Computed values

According to HSE, the (100) surface of ZnIn2SnSb4 in I-42m (9.6 Å film) has a theoretical direct gap Eg,dir of 0.764 eV. According to r²SCAN, the PdZnF6(11-20) surface in No. 148 (d_slab = 7.5 Å) has a theoretical direct gap Eg,dir of 0.747 eV. According to r²SCAN, the BeHg4Te5(010) surface in No. 8 (d_slab = 6.7 Å) has a theoretical direct gap Eg,dir of 1.201 eV. According to HISS, an isolated sheet of CaBi2S4 in No. 166 (2L) has a theoretical direct gap Eg,dir of 2.320 eV. According to GGA-PBEsol, the (100) surface of Cd5S2Se3 in C2 (9.5 Å film) has a theoretical direct gap Eg,dir of 0.969 eV. According to HSE12s, the (11-20) surface of CsYbS2 in R-3m (7.9 Å film) (remark: 4f levels left out) has a theoretical direct gap Eg,dir of 3.380 eV. At the N12-SX level, ordered Hf0.75Zr0.25S2 in No. 166 shows a theoretical direct gap Eg,dir of 1.901 eV. According to HISS, an isolated sheet of GaSF in No. 156 (1-layer slab) has a theoretical direct gap Eg,dir of 5.352 eV. At the GGA-PBEsol level, a (11-20)-cut slab of BaTiF6 (approximately 7 Å thick) shows a theoretical direct gap Eg,dir of 4.865 eV. According to SG4, the Hg3STe2(100) surface in No. 36 (d_slab = 20.0 Å) has a theoretical direct gap Eg,dir of 0.195 eV. At the PBE0@PBE level, Bi2Sb2STe5 in Cm shows a theoretical direct gap Eg,dir of 0.947 eV. At the HSEsol level, Pd2Se3 in No. 63 shows a theoretical direct gap Eg,dir of 1.006 eV. According to HSE, a (11-20)-cut slab of BaAlSnH (thickness ≈ 11 Å, indices referred to the ordered cell, F substituted for the outermost H) has a theoretical direct gap Eg,dir of 0.935 eV. At the r²SCAN level, the (100) surface of RbAuSeS2 in C2/c (12.1 Å film) shows a theoretical direct gap Eg,dir of 1.776 eV. According to LDA, an isolated sheet of Zr2Sn3S7Se3 in No. 8 (1-layer slab) has a theoretical direct gap Eg,dir of 1.091 eV. At the GGA-PBEsol level, TeSO4 in Ima2 shows a theoretical direct gap Eg,dir of 3.110 eV. According to EV93, LaYSc2O6 in Pmn21 has a theoretical direct gap Eg,dir of 4.340 eV. According to TASK, the ZrPbO4(110) surface in No. 109 (d_slab = 12.3 Å) has a theoretical direct gap Eg,dir of 2.175 eV. According to LDA, the (110) surface of chalcopyrite CuGaTe2 in I-42d (8.5 Å film) has a theoretical direct gap Eg,dir of 1.038 eV. In experiments on bulk CuGaTe2 (I-42d), the band gap is 1.24 eV (at about 300 K). According to HISS, the B2NP(100) surface in No. 115 (d_slab = 10.1 Å) has a theoretical direct gap Eg,dir of 1.939 eV. According to HISS, the In2Ga3N3As2(010) surface in No. 8 (d_slab = 3.6 Å) has a theoretical direct gap Eg,dir of 3.081 eV. According to HSE, K2CdSnS4 in No. 82 has a theoretical direct gap Eg,dir of 2.983 eV and a harmonic mean of the directional hole effective masses of 0.941 m0. According to HSE, the Pb2O3(001) surface in No. 14 (d_slab = 10.8 Å) has a theoretical direct gap Eg,dir of 2.290 eV. At the LDA level, a (110)-cut slab of ordered In0.5Ga0.5As (around 8 angstroms thick, outermost arsenic swapped out for antimony) shows a theoretical direct gap Eg,dir of 0.686 eV.